Formula	Space group	Case	experimental value	Theory	Remark	Result
MgRh$_{6}$P$_{4}$	P-6m2	-1% biaxial strain in the (0001) plane	-	r2SCAN meta-GGA	-	density of states within about 0.4 eV of the Fermi level 0.422 states/eV per atom; energy relative to the unstrained cell 2.864 meV/atom; mean in-plane stress, positive in tension -3.194 GPa
HfGeZr2O8	P1	-0.75% uniaxial strain along [100]	-	GGA-PBE	-	energy relative to the unstrained cell 0.462 meV/atom; uniaxial stress, positive in tension -1.562 GPa
phi-AgIn2	I4/mcm	-	a = 6.883, c = 5.615 Å (CuAl2 type)	GGA-PBE	-	density 7.997 g/cm³; mean distance to the nearest neighbour 2.961 Å; lattice constant a 6.994 Å; lattice constant c 5.731 Å; mean distance from the Ag site to its 10 nearest neighbours 2.981 Å
BiGaO3	P63/mmc	at 3 GPa	-	GGA-PBEsol	-	calculated band gap 1.32 eV
hexagonal K$_{3}$Sb	-	-	volume 42.02 Å³/atom (diffraction)	rSCAN	-	volume 43.3 Å³/atom
CoFe	Pmm2	-3% biaxial strain in the (001) plane, other dimensions held	-	GGA-PBEsol	doubtful	density of states within about 0.2 eV of the Fermi level 0.963 states/eV per atom; energy relative to the unstrained cell 35.84 meV/atom
Mo$_{5}$Ge$_{3}$	I4/mcm	-	-	PW91	doubtful: the average over energy may be far from the value at the Fermi level itself, and can even change the other way	density of states within about 0.4 eV of the Fermi level 0.681 states/eV per atom
AlN	Fm-3m	-	AlN (2H, P63mc): band gap 6.2 eV (300 K)	GGA-PBEsol	-	calculated band gap 4.54 eV
cubic perovskite PbHfO$_{3}$	-	-	-	DFT-LDA	-	mean electron effective mass 0.27 m_e
TiNiSi	F-43m	-	-	rev-vdW-DF2	-	calculated smallest direct gap 1.277 eV
Th2Pd	I4/mcm	-	-	MACE-MPA-0 (machine-learned potential)	-	formation energy -0.51 eV/atom
BiInSe$_{3}$	-	free-standing 2D crystal, -1.6% biaxial strain in its plane	-	HSE06@PBE	doubtful	ionization energy 6.54 eV